Computed values

hexagonal potassium silver copper telluride K2AgCuTe2 [#187] by rMS-RPBEl => computed widest gap near the Fermi level 0.559 eV, computed gap between filled and empty levels 0.559 eV
RaHN [I4mm], O substituting for N, 1 in 8 by SCAN+rVV10 => computed widest gap near the Fermi level 0.803 eV, computed gap between filled and empty levels 0.000 eV
matlockite-type BaFI [#129] by DFT-LDA => computed widest gap near the Fermi level 3.854 eV, computed gap between filled and empty levels 3.854 eV
monoclinic magnesium cadmium tin oxide Mg3CdSn2O8 [#12], Al substituting for Sn, 1-in-4 replacement by HSE06 hybrid DFT => computed widest gap near the Fermi level 2.387 eV, computed gap between filled and empty levels 0.642 eV, net spin moment of the cell 1 μB, largest spin moment on one atom 0.252 μB
trigonal scandium indium aluminum nitride Sc2In3AlN6 [#157], O substituting for N (next to 3 In and 1 Sc), dopant: O, 5.56% by HSE06 hybrid DFT => computed widest gap near the Fermi level 2.156 eV, computed gap between filled and empty levels 0.000 eV
tetragonal calcium squarate [#141], neutral C vacancy (3-fold site), 36-atom supercell by r2SCAN+D3(BJ) => computed widest gap near the Fermi level 2.212 eV, computed gap between filled and empty levels 2.212 eV
triclinic Bi3Sb3S2Te7 [#1] by r2SCAN+D3(BJ) => computed widest gap near the Fermi level 0.606 eV, computed gap between filled and empty levels 0.606 eV
orthorhombic rubidium zinc sulfide Rb2Zn3S4 [#72], Te substituting for S, 1-in-16 replacement by HSE06 hybrid DFT => computed widest gap near the Fermi level 3.524 eV, computed gap between filled and empty levels 3.524 eV
Fr2TaOCl5 [I4mm], Br substituting for Cl (site 2 of 2), 1 in 20 by HSE06 hybrid DFT => computed widest gap near the Fermi level 4.043 eV, computed gap between filled and empty levels 4.043 eV
monoclinic yttrium copper sulfide YCuS2 [#14], Ca substituting for Y, 1-in-8 replacement by HSE06 hybrid DFT => computed widest gap near the Fermi level 2.350 eV, computed gap between filled and empty levels 0.000 eV
hexagonal lanthanum scandate [#187], neutral O vacancy, 45-atom supercell by HSE06 hybrid DFT (remark: doubtful: the moment doesn't fit the electron count, so bands are partly filled on this k-mesh) => computed widest gap near the Fermi level 2.515 eV, computed gap between filled and empty levels 0.000 eV, net spin moment of the cell 1 μB, largest spin moment on one atom 0.047 μB; vs lab value: undoped LaScO3 (Pnma): band gap 6.0 eV (onset of optical conductivity)
monoclinic SnPt2S2Se4 [#12], neutral Pt on the Se site (next to 3 Pt), 27-atom supercell by HSE06 hybrid DFT => computed widest gap near the Fermi level 1.074 eV, computed gap between filled and empty levels 1.074 eV